NaCl-type CeC by r²SCAN -> calculated E_gap 0.0 eV
cubic Li2SO4 (space group Fd-3m) by HSE -> calculated E_gap 7.6 eV
GaAl3O6 (space group R3) by HSE -> calculated E_gap 6.8 eV [experimental value: GaAl3O6 (alloy, R-3c): band gap 7.88 eV (film, XPS energy-loss onset)]
CuBeP (space group F-43m) by HSEsol -> calculated E_gap 1.4 eV